DFT results

beta-Co was studied in r2SCAN+rVV10, where its atomic volume equals 10.7 Å³/atom. Measurements on it find a volume of 11.13 Å³/atom (291 K, diffraction).